DFT (r2SCAN) gives tetragonal ZrNbSi [I4/mmm, tetragonal] a shear modulus of 64.9 GPa and a Young's modulus of 171 GPa.
DFT (r2SCAN) gives ZrTiO4 [Pca21] a shear modulus of 78 GPa and a Young's modulus of 205 GPa. Experiment gives ZrTiO4 (alloy, Pbcn) a Young's modulus of 161 GPa (impulse excitation on ceramics of several porosities).
DFT (r2SCAN) gives calcite-type InBO3 [R-3c] a shear modulus of 77 GPa and a Young's modulus of 201 GPa.
DFT (r2SCAN) gives tetragonal Na₂Ge₂O₅ [P4/nmm, tetragonal] a shear modulus of 48 GPa and a Young's modulus of 125 GPa.
DFT (r2SCAN) gives ErInO3 [P63cm] a shear modulus of 66 GPa and a Young's modulus of 176 GPa.
DFT (r2SCAN) predicts that orthorhombic NaMg₂Se₂Cl [Cmc2₁, orthorhombic] has a shear modulus of 10 GPa and a Young's modulus of 27 GPa.
DFT (r2SCAN) predicts that MgNiGa [Imma] has a shear modulus of 69 GPa and a Young's modulus of 171 GPa.
DFT (r2SCAN) predicts that cubic Lu₄C₃ [I-43d, cubic] has a shear modulus of 43 GPa and a Young's modulus of 114 GPa.